AM05 run on Co5Si3U (P4/mmm) finished: net spin moment = 0.1 μB/atom
SG4 run on Pb4S6SeSn3 (Cm), +2% strain along the [010] axis, no transverse cell relaxation finished: strain energy Es = 2.903 meV per atom, longitudinal stress in uniaxial tension (+) or compression (−) = 1.892 GPa
DFT-LDA run on Zr3S2Se2Te2 (P-3m1), P-3m1 order with 0% unlike pairs finished: density of states within about 0.4 eV of the Fermi energy = 0.295 states/eV per atom
HSE06 hybrid DFT run on Cd2Cl6Sr (C2/m) finished: calculated minimum vertical band gap = 4.964 eV
r2SCAN meta-GGA run on Co4Cr3 (I4/mmm) finished: V/N = 11 Å^3/atom
HSE06 hybrid DFT run on LiSbSr (P6_3/mmc) finished: calculated band gap = 1.4 eV
HSE06 hybrid DFT run on fergusonite LaNbO4 (C2/c) finished: conduction-band effective mass = 1.14 m₀
HSE06+D3(BJ) run on PtSe4Ta (P2/m) (remark: doubtful: it includes the strain energy of another functional's geometry) finished: E_form = -0.5 eV per atom
DFT (PBEsol) run on cubic cadmium monosulfide (F-43m) finished: c44 = 26.53 GPa, ν_VRH = 0.370, polycrystalline longitudinal elastic wave velocity vl = 4.203 km s⁻¹, S-wave velocity of the polycrystalline material = 1.911 km s⁻¹, elastic-constant Debye temperature TD = 219.9 K; vs experiment: CdS (P63mc): Poisson's ratio = 0.364 (isotropic average of measured elastic constants); CdS (wurtzite, P63mc): longitudinal speed of sound = 4.24 km/s, transverse speed of sound = 1.84 km/s, Debye temperature = 219 K (0 K)
r2SCAN meta-GGA run on dialuminium titanium pentaoxide (Pnnm), at 5 GPa finished: longest Ti bond length in the first coordination shell = 1.814 angstrom, change in cell volume = -3.066 %
r2SCAN+D3(BJ) run on C14H16Cu2N8S4 (P-1), at 2 GPa finished: maximum local spin moment = 0.509 Bohr magnetons
PET-MAD-S 1.6 (machine-learned potential) run on Bi2Cs2La2S (I4/mmm) finished: V/N = 44 Å^3/atom
DFT-LDA run on AsC2OZr4 (R-3m) finished: density of states within about 0.2 eV of the Fermi energy = 0.387 states/eV per atom
HSE06 hybrid DFT run on HgNaS (C2/m) finished: calculated band gap = 2.9 eV
PET-OMAD-S (machine-learned potential) run on CaI6K2Pb (Fm-3m) finished: E_form = -1.3 eV per atom
HSE06+D3 run on C5H4N2O3Se2 (P-1), at 3 GPa finished: longest C bond length in the first coordination shell = 1.492 angstrom, change in cell volume = -13.53 %
DFT-LDA run on NbSbZr2 (Ama2) finished: density of states within about 0.2 eV of the Fermi energy = 1.362 states/eV per atom
r2SCAN meta-GGA run on ordered Mg0.4Hg0.4Zn0.2Te (I-4m2) finished: lattice parameter along the a axis = 4.556 angstrom, unit-cell parameter c = 32.18 angstrom, theoretical density = 5.733 g/cm³, average nearest-neighbor distance = 2.772 angstrom, shortest center-to-vertex distance in the Te coordination polyhedron = 2.697 angstrom, longest Te bond length in the first coordination shell = 2.842 angstrom
r2SCAN+D3(BJ) run on C6H18SSi2 (C2/c), at 6 GPa finished: conduction-band effective mass = 0.63 m₀
DFT (PBEsol) run on B2CoPd (P2_1/c), uniaxial strain ε = -2% along [010] finished: density of states within about 0.4 eV of the Fermi energy = 0.444 states/eV per atom, strain energy Es = 2.333 meV per atom, longitudinal stress in uniaxial tension (+) or compression (−) = -4.433 GPa
HSE06 hybrid DFT run on MgInCl5 (Immm) finished: theoretical density = 2.735 g/cm³, average nearest-neighbor distance = 2.368 angstrom, lattice parameter along the a axis = 4.554 angstrom, unit-cell edge length b = 8.218 angstrom, unit-cell parameter c = 10.27 angstrom, mean first-shell distance at the Cl site = 2.581 angstrom
B1WC run on ordered Si0.5Ge0.5 (P4_122) finished: calculated minimum vertical band gap = 1.054 eV
DFT (PBEsol) run on Al6AsP4Sb (C222) (remark: doubtful) finished: one-third of the trace of the high-frequency dielectric tensor = 9.254, polarization-averaged long-wavelength refractive index = 3.042
HSE06@PBE run on cesium hexaiodoplatinate(IV) (Fm-3m), (111) in-plane biaxial strain of +1.5%, no out-of-plane cell relaxation finished: calculated band gap = 1.3 eV; vs experiment: unstrained Cs2PtI6 (Fm-3m): band gap = 1.3 eV (powder, experimental gap)
r2SCAN+rVV10 run on ordered Ti5Ta0.5Nb0.5 (C2/m), biaxial ε∥ = +2.4%, (001) plane finished: density of states within about 0.4 eV of the Fermi energy = 1.490 states/eV per atom, strain energy Es = 2.815 meV per atom, mean biaxial stress (tension positive) = 1.272 GPa
PET-OMAD-S (machine-learned potential) run on Al3As2Sb (P-3m1) (remark: without LO-TO splitting) finished: highest-frequency Γ mode without LO–TO splitting = 296 cm^-1
HSE06+D3 run on C9H6FNO3Se (P-1), in the C9H6FNO3S lattice finished: average nearest-neighbor distance = 1.245 angstrom, average Se-site bond length (4 nearest neighbors) = 1.699 angstrom
MACE-MPA-0 (machine-learned potential) run on LaO4W (C2/c) finished: Hill shear modulus = 46.63 GPa, aggregate Young's modulus Y (VRH) = 124.1 GPa, ν_VRH = 0.330, polycrystalline longitudinal elastic wave velocity vl = 4.930 km s⁻¹, S-wave velocity of the polycrystalline material = 2.482 km s⁻¹, elastic-constant Debye temperature TD = 342.7 K
HSE06 hybrid DFT run on CoIrNiSi6 (P3m1) finished: density of states within about 0.2 eV of the Fermi energy = 0.172 states/eV per atom
MS0 run on C14H14N4O6 (P-1), at 2 GPa finished: conduction-band effective mass = 3.54 m₀
HSE06 hybrid DFT run on FeCo3Pt3 (Cm), on the lattice of FeCo3Ni3 finished: calculated band gap = 0.0 eV
DFT (PBEsol) run on Mg6NAsBi2 (Fm-3m) finished: calculated minimum vertical band gap = 0.176 eV